formula, symmetry, system, theory, remark, result, experimental value
ordered ScGa0.5Al0.5O3, "P-6m2, #187", under biaxial strain of -1% in the (0001) plane, DFT-LDA, -, effective mass of electrons 0.59 m_0, -
Tl9Sb2AsS9, "P3m1, #156", under biaxial strain of +1% in the (11-20) plane, GGA-PBE, -, total energy per atom referenced to zero strain 0.281 meV per atom; ⟨σ∥⟩ (tension positive) 0.184 GPa, -
Ga2ZnS2Se2, "Cmm2, #35", -, GGA-PBEsol, -, calculated smallest valence-to-conduction band gap at the same k-point 1.421 eV, -
VCaAsO6, "Cm, #8", -, r²SCAN, doubtful, directional harmonic mean hole mass ⟨1/mh*⟩⁻¹ 6.406 m_0, -
O3-type sodium chromium disulfide, -, -, GGA-PBEsol, -, frequency of the lowest Γ-point optical mode (negative values denote imaginary frequencies) 142.5 cm-1, -
HgZr4GeC2, "P-6m2, #187", -, PET-MAD-S 1.6 (machine-learned potential), without LO-TO splitting, top zone-centre optical mode 547 cm-1, -
LiAlS2 (lithium aluminum disulfide), "P3m1, #156", -, PET-MAD-S 1.6 (machine-learned potential), -, elastic stiffness constant C44 14.22 GPa, -
ordered Ba0.5Sr0.5Hf0.5Ti0.5O3, "Cm, #8", -, r²SCAN, doubtful, directional harmonic mean hole mass ⟨1/mh*⟩⁻¹ 1.230 m_0, -
cubic strontium cobaltite, -, under biaxial strain of +0.5% in the (001) plane, GGA-PBEsol, -, average DOS within approximately ±0.2 eV of the Fermi level 0.669 states/eV per atom; DOS spin polarization near EF -74.61 %; maximum site-projected spin moment 1.776 μB; total energy per atom referenced to zero strain 0.354 meV per atom; ⟨σ∥⟩ (tension positive) 1.236 GPa, "SrCoO3 (cubic perovskite, Pm-3m): ordered moment 2.5 μB (single crystal, for Co, high-pressure synthesis)"
HfZrO4, Pc, -0.5% biaxial strain in the (010) plane, GGA-PBEsol, -, ε(0) 19.2, "Hf0.5Zr0.5O2 (alloy, Pca21): static permittivity 33.66 (at 100 kHz, 12 nm ALD ferroelectric film between TiN electrodes, annealed at 500 °C, from butterfly-shaped voltage sweep, capacitance-voltage)"
B2 TiCu, "Pm-3m, #221", -, PET-OMat-S (machine-learned potential), -, V/N 14.6 Å³ per atom, TiCu (P4/mmm): volume 14.08 Å³/atom (diffraction)
AgInTe2 (silver indium telluride), "R3m, #160", under biaxial strain of +0.8% in the (11-20) plane, vdW-DF-cx, -, average DOS within approximately ±0.2 eV of the Fermi level 0.190 states/eV per atom; average Fermi velocity 3.449 10⁵ m/s; total energy per atom referenced to zero strain 0.679 meV per atom; ⟨σ∥⟩ (tension positive) 0.377 GPa, -
GaZnPS, "R3m, #160", under biaxial strain of -0.5% in the (0001) plane, LDA (VWN), -, calculated smallest valence-to-conduction band gap at the same k-point 1.658 eV, -
NiO (nickel(II) oxide), -, "sheet, +1.5% equibiaxial in-plane strain", HSE03, doubtful: this k-mesh is coarse for a metal, work function φ 4.82 eV, -
TiTaRu2, P4/mmm, -, AM05, "doubtful: the average over energy may be far from the value at the Fermi level itself, and can even change the other way", average DOS within approximately ±0.2 eV of the Fermi level 0.808 states/eV per atom, -
TiNbRu2, Fm-3m, -, r²SCAN, without LO-TO splitting, top zone-centre optical mode 217 cm-1, -